Computed values

Mn₅Co₆Ge (Immm, no. 71), -1% [001] uniaxial strain
functional: r2SCAN
V/N: 11 Å³/atom

InGa₃Al₄N₂As₆ (Cm, no. 8)
functional: PBEsol
V/N: 21 Å³/atom

Hf₃PdCoPtAl₃ (P-6, no. 174)
functional: PBEsol
V/N: 16 Å³/atom

KBaP (F-43m, no. 216), (110) biaxial strain, ε = +2.4%
functional: PET-MAD-S 1.6 (machine-learned potential)
V/N: 38 Å³/atom

CsRbCdNiF₆ (F-43m, no. 216), spins antiparallel between neighbouring (001) planes
functional: PBEsol
V/N: 15 Å³/atom

Cd₈Mg₂SeSTe₈ (P1, no. 1), at 3 GPa
functional: PET-OMat-S (machine-learned potential)
V/N: 32 Å³/atom

Zn4As (Pm-3m)
functional: PBEsol
V/N: 22 Å³/atom

Y₃ScO₆ (R-3, no. 148), (10-10) biaxial strain, ε = +1.5%
functional: PBEsol
V/N: 14 Å³/atom

Ca₇Bi₃O₂ (I4/mmm, no. 139)
functional: PBEsol
V/N: 25 Å³/atom

PtAuAg₂ (R-3m, no. 166)
functional: EAM (force field)
V/N: 16 Å³/atom

rhombohedral LaAlO3 (R-3c)
functional: LAK
V/N: 11 Å³/atom
experiment: volume = 10.85 Å³/atom (diffraction)

Lu3CuGeS7 (P63), at 10 GPa
functional: MACE-MPA-0+D3(BJ) (machine-learned potential)
V/N: 17 Å³/atom